Simulation summary

Crystal	Symmetry	Case	lab value	Method	Remark	Formation energy [eV per atom]
TiZr2S6	-	two-dimensional crystal	-	rev-vdW-DF2	doubtful: it includes the strain energy of another functional's geometry	-1.53
CoCu3	Cmcm	-	-	MACE-MPA-0 (machine-learned potential)	-	0.11
monoclinic In2AlGaO6	Cm	-	-	PBE+D3(BJ)	doubtful: it includes the strain energy of another functional's geometry	-1.89
KF	Fm-3m	-	formation enthalpy -568.7 kJ/mol (298 K, thermochemical table)	DFT-PBEsol	-	-2.72
rhombohedral Ti3O2	R-3c	-	-	PBE+D2	doubtful: it includes the strain energy of another functional's geometry	-2.14
rhombohedral InGaScAlO6	R3	-	-	RPBE	doubtful: it includes the strain energy of another functional's geometry	-2.23
monoclinic SbP2	P2_1/m	two-dimensional crystal, number of layers: 1	-	DFT (LDA)	-	0.37
orthorhombic Cs3BrI2	Cmmm	-	-	PBE+D3(BJ)	doubtful: it includes the strain energy of another functional's geometry	-2.09
monoclinic HgZn3S2Te2	Cm	-	-	WC	-	-0.38
rhombohedral Cs6OBrCl3	R-3c	-	-	DFT-r2SCAN	-	-1.94
trigonal CoNiAsSb	P3m1	-	-	DFT (LDA)	doubtful: it includes the strain energy of another functional's geometry	-0.30
rhombohedral InGaO3	R3c	-	-	DFT-r2SCAN	-	-1.93